{"compound": "InGaAlSbAs2", "space_group": "Pm", "method": "r2SCAN meta-GGA", "density [g/cm³]": 5.005, "mean distance to the nearest neighbour [Å]": 2.529, "lattice constant a [Å]": 7.322, "lattice constant b [Å]": 4.236, "lattice constant c [Å]": 10.34, "β of the conventional cell [°]": 90.24}
{"compound": "cubic HgTe", "space_group": "F-43m, #216", "method": "GGA-PBE", "volume [Å³/atom]": 36.8, "experimental value": "volume 33.50 Å³/atom (diffraction)"}
{"compound": "Bi5SbTe9", "system": "two-dimensional structure", "method": "r2SCAN meta-GGA", "electron affinity [eV]": 4.36}
{"compound": "GaSe", "space_group": "P63/mmc", "system": "(10-10) surface, 13.1 Å film", "method": "GGA-PBEsol", "work function [eV]": 4.88, "experimental value": "GaSe (P-6m2): work function 5.2 eV (ultraviolet photoemission in ultrahigh vacuum)"}
{"compound": "CsCl-type NiAl (110) surface", "system": "8.1 Å thick layer", "method": "GGA-PBE", "density of states within about 0.2 eV of the Fermi level [states/eV per atom]": 0.498}
{"compound": "trigonal Ga4Al2As5Sb", "space_group": "P3m1, #156", "system": "neutral V_As (site 1 of 5), 36-atom simulation cell, with respect to the elemental phases", "method": "GGA-PBE", "formation energy [eV]": 3.08}
{"compound": "rhombohedral BiP (11-20) surface", "space_group": "R3m, #160", "system": "12.2 Å thick layer", "method": "GGA-PBEsol", "ionization energy [eV]": 4.49}
{"compound": "Sc2F3Br3", "system": "Te substituting for Br in a sheet, 1 in 12", "method": "HSE03", "remark": "doubtful", "ionization energy [eV]": 5.79}
{"compound": "tetragonal PtNi3Al4 (110) surface", "space_group": "P4/mmm, #123", "system": "4.1 Å thick layer", "method": "GGA-PBEsol", "mean distance to the nearest neighbour [Å]": 2.453, "distance between the film's outermost nuclei [Å]": 2.205, "shortest distance between two atoms [Å]": 2.429}
{"compound": "orthorhombic ordered InAs0.5Sb0.5 (100) surface", "space_group": "Pmn2_1, #31", "system": "4.5 Å thick layer", "method": "HSEsol", "calculated band gap [eV]": 1.84, "experimental value": "InAs0.5Sb0.5 (alloy, zinc blende, F-43m): band gap 0.11 eV (film, 5 K, magneto-infrared transmission)"}
{"compound": "tetragonal GaAs", "space_group": "I-4m2, #119", "system": "S_As, -3% biaxial strain in the (001) plane, 1/16 doping", "method": "GGA-PBEsol", "lattice constant a [Å]": 3.883, "lattice constant c [Å]": 5.902, "mean distance from the doped site to its 4 nearest neighbours [Å]": 2.444, "change in volume per atom [%]": 0.496}
{"compound": "trigonal Ti6Si6C11As", "space_group": "P3m1, #156", "system": "middle pair", "method": "GGA-PBE", "remark": "doubtful: it includes the strain energy of another functional's geometry", "interaction energy of the pair (negative for attraction) [eV]": -0.916}
{"compound": "Zr2RuC", "space_group": "P63/mmc", "system": "neutral Zr interstitial, 32-atom cell", "method": "r2SCAN meta-GGA", "density of states within about 0.4 eV of the Fermi level [states/eV per atom]": 0.609}
{"compound": "orthorhombic Ta2O5 (010) surface", "space_group": "Cmmm, #65", "system": "19.7 Å thick layer", "method": "LAK", "remark": "doubtful: it includes the strain energy of another functional's geometry", "surface energy [J/m2]": 0.76}
{"compound": "SrZn2N2", "space_group": "P2/m", "method": "r²SCAN+D3(BJ)", "density of states within about 0.2 eV of the Fermi level [states/eV per atom]": 0.176}
{"compound": "pyrite-type SnO2 (001) surface", "system": "10.2 Å thick layer", "method": "RPBE", "electron affinity [eV]": 6.47, "experimental value": "SnO2 (P42/mnm): electron affinity 4.8 eV"}